Calculated properties

Compound & Symmetry & System & Theory & Remark & Result & observed \\
\hline
hexagonal TaVGe & P-62m & - & HSE & doubtful & volume 15.4 Å³ per atom & - \\
tetragonal BaLuCuCoO5 & P4mm & - & MACE-MPA-0 (machine-learned potential) & without LO-TO splitting & maximum zone-center phonon frequency (no LO-TO splitting) 570 cm⁻¹ & - \\
trigonal MgIn2SnO6 & P-3m1 & - & DFT-LDA & doubtful: it relaxed to a cell whose proportions differ from the given one's by over 8% & volume 12.6 Å³ per atom & - \\
rhombohedral Mg3S2Se & R3m & - & r²SCAN & - & volume 23.8 Å³ per atom & - \\
orthorhombic Ce2FeGe4 & Amm2 & -2% axial strain in the [100] direction & GGA-PBEsol & - & total magnetic moment per atom 0.12 Bohr magnetons per atom & - \\
rhombohedral CrWF6 & R-3 & - & r²SCAN & doubtful & formation energy per atom -2.58 eV atom⁻¹ & - \\
monoclinic C8H18N2Se4 & C2/m & - & rVV10 & - & theoretical electronic band gap 1.18 eV & - \\
B4BiAsSb2 & Amm2 & +0.8% biaxial strain in the (001) plane & HLE17 & - & theoretical direct band gap 0.633 eV & - \\
orthorhombic DyRuNi & Imma & under biaxial strain of -1.2% in the (100) plane & GGA-PBEsol & - & mean biaxial stress (tension positive) -1.575 GPa & - \\
tetragonal Zr6FeNi & I4/mmm & - & GGA-PBEsol & - & formation energy per atom -0.15 eV atom⁻¹ & - \\
monoclinic C2H5O3Re & P2_1/c & at a pressure of 6 GPa & HSE06+D3 & - & volume 8.7 Å³ per atom & C2H5O3Re (P21/c) at ambient pressure: volume 11.16 Å³/atom (150 K, diffraction) \\
tetragonal Sr3MgZr4O12 & P-42m & - & HSE & - & theoretical electronic band gap 5.38 eV & - \\
HRhS2 & Pmn21 & +1.6% biaxial strain in the (010) plane & PET-MAD-S 1.6+D3(BJ) (machine-learned potential) & - & volume 15.9 Å³ per atom & - \\
B1 magnesium telluride & - & - & RPA@r2SCAN & - & formation energy per atom -1.06 eV atom⁻¹ & MgTe (phase not stated): formation enthalpy -50 kcal/mol (298 K) \\
tetragonal YBiO4 & I4_1/amd & - & r²SCAN & - & volume 15.6 Å³ per atom & - \\
triclinic C6H12Cl2HgN4Se3 & P-1 & - & r2SCAN+rVV10 & - & theoretical direct band gap 2.377 eV & - \\
monoclinic Li2HgSiS3Se & Cm & Cm ordered phase, 50% dissimilar pairs & HSE & - & formation energy per atom -0.91 eV atom⁻¹ & - \\
monoclinic C7H5F2NO & P2_1 & at a pressure of 4 GPa & r2SCAN+D3(BJ) & - & volume 8.3 Å³ per atom & C7H5F2NO (P21) at ambient pressure: volume 10.34 Å³/atom (123 K, diffraction) \\
Mn2SeTe & Pmmn & - & SCAN+rVV10 & not the ground state & theoretical electronic band gap 0.00 eV & Mn2SeTe (alloy, P63mc): band gap 2.7 eV (film, UV-visible optical transmission) \\
Pt5Au & P4/mmm & - & HSE & - & elastic tensor component C33 280.7 GPa; elastic tensor component C44 32.83 GPa; VRH Poisson's ratio 0.421; polycrystalline longitudinal sound velocity 3.775 km/s; polycrystalline transverse sound velocity 1.392 km/s; Debye temperature Θ_D from the average sound velocity 188.5 K & - \\
monoclinic thallium pentasulfide & C2/m & - & r²SCAN & - & effective mass of electrons 0.29 m_e & - \\
cubic LaHf & Pm-3m & - & HSE & - & volume 28.8 Å³ per atom & - \\
Hf2V3Rh & R-3m & -1% biaxial strain in the (0001) plane & OFR2 & - & theoretical electronic band gap 0.00 eV & - \\
Cd3HgTe4 & Fmm2 & - & HSE & - & lattice constant a 9.279 angstrom; lattice parameter b 9.281 angstrom; cell parameter along the c axis 13.13 angstrom; density 6.156 g/cm³; average nearest-neighbor distance 2.842 angstrom & - \\
hexagonal YRu3AlSn & P6_3/mmc & under biaxial strain of +1.2% in the (0001) plane & r²SCAN & - & average DOS within approximately ±0.4 eV of the Fermi level 1.030 states/eV per atom; energy relative to the unstrained structure 3.927 meV per atom; mean biaxial stress (tension positive) 2.924 GPa & - \\
monoclinic C18H10Cl2O2Te2 & P2_1/c & - & HSE06+D3 & - & mean Te-site bond distance (CN = 2) 2.083 angstrom & - \\
orthorhombic BaBiLiSSe2 & Cmcm & - & AM05 & - & hole conductivity effective mass (directional harmonic mean) 0.368 m_e & - \\
orthorhombic HfZr2CoNi2Al3 & Amm2 & under biaxial strain of -1% in the (001) plane & r²SCAN & - & volume 15.5 Å³ per atom & - \\
A15 Nb3Sn & Pm-3n & -3% biaxial strain in the (110) plane, other dimensions held & r²SCAN & doubtful: the cells may differ in a second way, such as a distortion that only some of them made, so their differences needn't come from the stated change & average DOS within approximately ±0.2 eV of the Fermi level 1.190 states/eV per atom & - \\
tetragonal YZrN2 & P4/mmm & - & AM05 & - & incompressibility 215 GPa & - \\
C4H12AgN2O6 & C2/c & - & r2SCAN+D3(BJ) & - & volume 8.4 Å³ per atom & - \\
Mn2CoPb & F-43m & on the lattice of Mn2CoGe & r²SCAN & - & max. atomic spin moment m_s 3.506 μB & - \\